DFT results

Task: estimate the r2SCAN result for Cu11ZnGa4 in Pmm2.
Answer: shear elastic modulus 52 GPa and Young's modulus E 139 GPa

Task: estimate the r2SCAN result for Au3 Ti4 W8 in I4/mmm.
Answer: shear elastic modulus 102 GPa and Young's modulus E 267 GPa

Task: estimate the r2SCAN result for bixbyite Sc2O3.
Answer: shear elastic modulus 87 GPa and Young's modulus E 225 GPa
In the lab, it shows a shear modulus of 90 GPa (cubic, 293 K) and a Young's modulus of 229 GPa (powder, sonic resonance).

Q: What does r2SCAN+U+rVV10 give for Mn1 O8 S2 in P-3?
A: The shear elastic modulus is 37 GPa and the Young's modulus E is 83 GPa.

Q: What does r2SCAN+rVV10 give for hawleyite (CdS)?
A: The shear elastic modulus is 16 GPa and the Young's modulus E is 44 GPa.
Experimentally, CdS (P63mc) has a shear modulus of 15 GPa and a Young's modulus of 42 GPa.

Q: What does r2SCAN give for Ga1 In1 Pt2 in P-6m2?
A: The shear elastic modulus is 34 GPa and the Young's modulus E is 93 GPa.

Task: estimate the r2SCAN result for Co1 Si1 Ta1 in Pnma.
Answer: shear elastic modulus 150 GPa and Young's modulus E 376 GPa

Task: estimate the r2SCAN result for TiMo2Au in P4/mmm.
Answer: shear elastic modulus 84 GPa and Young's modulus E 221 GPa

Task: estimate the r2SCAN result for As1 Mg1 Tl1 in P21/m.
Answer: shear elastic modulus 19 GPa and Young's modulus E 48 GPa

Q: What does r2SCAN+rVV10 give for marcasite NaO2?
A: The shear elastic modulus is 12 GPa and the Young's modulus E is 33 GPa.

Task: estimate the r2SCAN+rVV10 result for NaSr5Ca2MnMo7O32 in P-4.
Answer: shear elastic modulus 35 GPa and Young's modulus E 90 GPa

Q: What does r2SCAN+rVV10 give for Cr1 Rb2 Se3 in C2/m?
A: The shear elastic modulus is 7 GPa and the Young's modulus E is 19 GPa.